Computed values

| Formula | Space group | Case | Method | Remark | Result | measured |
|---|---|---|---|---|---|---|
| gallium tantalate (GaTaO$_4$) | #65 | - | RS-DDH+SOC | - | theoretical band gap 4.2 eV | GaTaO4 (P2/c): band gap 4.61 eV (powder, diffuse reflectance) |
| CoLa$_2$O$_6$Pt | #14 | spins alternating (001) planes | GGA-PBEsol | - | crystal density 8.500 g/cc; mean NN distance 2.097 Å | - |
| C$_6$H$_{14}$Fe$_2$N$_4$O$_4$Te$_2$ | #2 | - | HSE06+D3 | doubtful | CBM effective mass 6.16 m_0 | - |
| CuGaZr | #194 | - | HSE06 hybrid DFT | - | heat of formation -0.5 eV/atom | - |
| MoReSe$_4$ | - | 2D sheet | GGA-PBEsol | - | workfunction 4.3 eV | - |
| AlB2-type tantalum diboride | - | +3.6% uniaxial strain along [11-20], other dimensions held | r2SCAN meta-GGA | - | min. optical phonon freq. at Γ (imag. as negative) 336.1 cm-1 | - |
| MgS$_3$TeZn$_3$ | #156 | - | HSE06 hybrid DFT | - | CBM effective mass 0.21 m_0 | - |
| Au$_3$CuIr$_4$Ni$_2$Pt$_6$ | #1 | - | GGA-PBEsol | - | atomic volume 14 Å³/atom | - |
| Hf$_2$S$_2$SeTe | #6 | - | r²SCAN+rVV10 | - | crystal density 6.844 g/cc; mean NN distance 2.598 Å; cell length a 6.294 Å; b-axis lattice constant 3.649 Å; cell length c 7.052 Å; lattice angle β of the conventional cell 109.9 degrees | - |
| NiO$_4$V | #13 | - | GGA-PBEsol | - | magnetic moment 0.2 μB/atom | - |
| FeMnPtTi | #216 | +0.75% biaxial strain in the (001) plane | r2SCAN meta-GGA | doubtful | mean biaxial stress (tension positive) 1.138 GPa | - |
| Pb$_4$S$_3$Se$_4$Zn$_3$ | #160 | - | GGA-PBEsol | - | crystal density 7.358 g/cc; mean NN distance 2.686 Å; cell length a 3.941 Å; cell length c 72.35 Å; ⟨d$_{NN}$⟩ (Zn site, 6-fold coordination) 2.689 Å | - |
| AgTi$_2$ | #139 | -2.25% uniaxial strain along [001] | DFT-LDA | - | theoretical band gap 0.0 eV | - |
| BaCd$_2$Cs$_2$S$_4$ | #12 | - | HSE06 hybrid DFT | - | crystal density 4.257 g/cc; mean NN distance 2.837 Å; cell length a 17.00 Å; b-axis lattice constant 4.398 Å; cell length c 8.435 Å; lattice angle β of the conventional cell 110.7 degrees | - |
| D03-ordered triiron aluminide | - | - | PBEsol+SOC | - | DOS near E$_F$ (about ±0.2 eV) 0.889 states/eV per atom; maximum local spin moment 2.306 μB; largest single-atom μ$_{orb}$ (magnitude) 0.060 μB | ordered moment 1.46 μB (for Fe, Fe II site, average) |
| CoHf$_2$In | #123 | - | DFT-LDA | - | DOS near E$_F$ (about ±0.2 eV) 1.146 states/eV per atom; average v$_F$ 2.518 10⁵ m/s; spin polarization near the Fermi level -3.63 %; maximum local spin moment 0.172 μB | - |
| ScY$_5$Zn$_6$ | #71 | - | GGA-PBEsol | - | heat of formation -0.4 eV/atom | - |
| C$_6$N$_6$S$_3$ | #4 | - | BEEF-vdW | - | CBM effective mass 1.39 m_0 | - |
| BFe$_2$Ni | #82 | +1.5% uniaxial strain along [100] | HSE06 hybrid DFT | - | theoretical band gap 0.0 eV | - |
| RbSe$_2$Ti | #15 | - | r2SCAN meta-GGA | - | magnetic moment 0.2 μB/atom | - |
| Al$_2$Fe$_3$Si | #164 | +2% biaxial strain in the (0001) plane, other dimensions held | TASK | doubtful: the run may have ended in a false, metastable or unconverged electronic or spin state | DOS near E$_F$ (about ±0.2 eV) 1.033 states/eV per atom; spin polarization near the Fermi level -71.08 %; maximum local spin moment 2.151 μB | - |
| InN$_8$ScY$_6$ | #10 | - | HSE06 hybrid DFT | - | heat of formation -1.6 eV/atom | - |
| La2CoNiC | P4/mmm | - | MACE-MPA-0 (machine-learned potential) | - | min. optical phonon freq. at Γ (imag. as negative) -44.09 cm-1 | - |
| LaN$_4$Rb$_2$Re | #82 | - | r2SCAN meta-GGA | doubtful: two programs disagree under PBEsol | cell length c 8.513 Å | - |
| Ag$_2$CdS$_2$ | #14 | - | GGA-PBEsol | - | atomic volume 20 Å³/atom | - |
| AlNb$_4$Sn | #97 | - | HSE06 hybrid DFT | - | min. optical phonon freq. at Γ (imag. as negative) 93.62 cm-1 | - |
| CuHf$_2$Ir$_3$Si$_4$ | #115 | - | OFR2 | - | DOS near E$_F$ (about ±0.2 eV) 0.581 states/eV per atom | - |
| CuNbPd$_6$ | #38 | - | PET-OMat-S (machine-learned potential) | - | heat of formation -0.3 eV/atom | - |
| S$_3$Te$_4$Zn$_7$ | #160 | - | SevenNet-0 (machine-learned potential) | - | incompressibility 50 GPa | - |
| Au7AgPdSn3 | Imm2 | - | GGA-PBEsol | - | atomic volume 18 Å³/atom | - |
| Zr3Rh2PdAlIn2 | Amm2 | +1% biaxial strain in the (001) plane | r2SCAN meta-GGA | - | DOS near E$_F$ (about ±0.2 eV) 0.497 states/eV per atom; E$_{strain}$ 2.282 meV atom⁻¹; mean biaxial stress (tension positive) 1.957 GPa | - |
| Mn$_2$NbO$_8$Ta | #3 | - | GGA-PBEsol | - | atomic volume 11 Å³/atom | - |